Calculated properties

| compound | symmetry | functional | shear modulus [GPa] | Young's modulus [GPa] | lab value |
|---|---|---|---|---|---|
| Li$_{4}$Ni$_{3}$Ti$_{3}$Sb$_{2}$O$_{16}$ | C2/m | r2SCAN+U | 68 | 173 | - |
| Ta2Ru5SiB2 | P4/mbm | r2SCAN | 168 | 426 | - |
| ZrTi$_{2}$Sb | Cmcm | r2SCAN | 42 | 112 | - |
| AgHg2AlTe4 | I-42m | r2SCAN | 15 | 41 | - |
| Ti$_{2}$Be$_{2}$Ga | P4/mbm | r2SCAN | 110 | 258 | - |
| LuMoO$_{4}$ | P-1 | r2SCAN | 60 | 152 | - |
| LaAuAl$_{3}$ | I4mm | r2SCAN | 54 | 135 | - |
| Ti$_{2}$V$_{3}$C$_{4}$ | C2/m | r2SCAN | 164 | 397 | - |
| PbCu2CdTe3S | Cm | r2SCAN+rVV10 | 17 | 45 | - |
| LiNdOTe | P4/nmm | r2SCAN+rVV10 | 38 | 94.6 | - |
| Fe$_{10}$O$_{11}$ | P-1 | r2SCAN+U | 65 | 172 | - |
| Ca2Rh3Si5 | C2/c | r2SCAN | 67 | 172 | - |
| CaSn$_{4}$Te$_{5}$ | R-3m | r2SCAN+rVV10 | 29 | 73 | - |
| Mg3Sb2 | P-3m1 | r2SCAN+rVV10 | 21 | 54 | shear modulus = 15.7 GPa (resonant ultrasound spectroscopy), Young's modulus = 41 GPa (approximate value) |
| La5AuTe4 | I4/m | r2SCAN+rVV10 | 28 | 73 | - |
| Li2BeSiS4 | Pc | r2SCAN | 29 | 73 | - |